Simulation summary

Ca2Zn3O5 (R3m); LDA; heat of formation -2.11 eV/atom
cubic ScTiMn4 (F-43m), (111) in-plane biaxial strain of -2%; mBEEF (remark: doubtful); near-Fermi-level density of states (DOS, window half-width ≈ 0.2 eV) 0.778 states/eV per atom; spin polarization near the Fermi level 34.84 %; maximum local spin moment 2.018 μB
B2 MnPd, (001) in-plane biaxial strain of +2.4%; r²SCAN (remark: not the ground state); net magnetization 2.27 μ_B/atom
tetragonal Mo3Al2 (P4/mbm); MS0; theoretical electronic band gap 0.00 eV
trigonal TlCu3S2 (P-3m1); PBEsol; conduction-band effective mass 0.17 mₑ
triclinic PdSe2Br6 (P-1); HSE06+D3; theoretical electronic band gap 2.44 eV
rhombohedral CsNa2LaI6 (R3); DD-RSH-CAM; theoretical electronic band gap 5.75 eV
monoclinic W2SiGe (P2/m); PBEsol; polycrystalline transverse sound velocity 2.295 km/s; ΘD (elastic) 312.9 K
cubic Ni3Sb (Pm-3m); LDA; heat of formation -0.19 eV/atom [observed: Ni3Sb (δ, Pmmn): formation enthalpy = -75.3 kJ/mol]
ZrSiSb2 (Amm2); HSE06 (remark: doubtful: it includes the strain energy of another functional's geometry); heat of formation -0.46 eV/atom
tetragonal RbLiCl2 (P4/nmm); r²SCAN (remark: doubtful); directionally averaged hole effective mass (harmonic mean) 1.089 mₑ
orthorhombic VTa (Cmmm); HSE06 (remark: doubtful: it includes the strain energy of another functional's geometry); heat of formation 0.10 eV/atom
Ga2B4As3Sb3 (P3m1); CAM-B3LYP+SOC; volume per atom 18.8 Å3/atom
orthorhombic SrAg2SiS4 (I222), lattice parameters set to BaAg2SiS4 values; PBEsol (remark: doubtful); direction-averaged optical dielectric constant 6.589; n∞ (orientational average) 2.567
rhombohedral Ca3Sc4O9 (R3); r²SCAN; lowest q = 0 optical phonon frequency ν_opt (minus sign if imaginary) 129.1 cm^-1; direction-averaged optical dielectric constant 3.957; n∞ (orientational average) 1.989; birefringence n∥ − n⊥ relative to the optic axis 0.032
tetragonal Au3LiZn2 (P4/mmm); HSE06; near-Fermi-level density of states (DOS, window half-width ≈ 0.4 eV) 0.225 states/eV per atom
In2Al2PAs3 (Cm); r2SCAN+D3(BJ)+SOC; volume per atom 24.5 Å3/atom
monoclinic Au2Ga2S3Se (C2); PBEsol; directionally averaged hole effective mass (harmonic mean) 0.422 mₑ
NaCl (Cmcm); rev-vdW-DF2; volume per atom 22.7 Å3/atom [observed: NaCl (Fm-3m): volume = 22.42 Å³/atom (295 K, diffraction)]
rhombohedral LaNiPtGa (R3m); r2SCAN+rVV10 (remark: doubtful); Fermi-surface average of vF 4.817 10⁵ m/s
monoclinic La3Y2Ta2O12 (Cm); r²SCAN; mass density 6.840 g cm⁻³; mean nearest-neighbour distance 2.167 Å; a 12.67 Å; unit-cell parameter b 6.033 Å; c lattice constant 7.633 Å; β angle of the conventional unit cell 107.1 degrees
trigonal Li3LuSc2Te6 (P-31m); MACE-MPA-0 (machine-learned potential); volume per atom 26.5 Å3/atom
orthorhombic BiMoN3 (Cmcm); r2SCAN+SOC; conduction-band effective mass 0.37 mₑ
rhombohedral CaMgSe2 (R-3m); PBEsol; ΘD (elastic) 347.3 K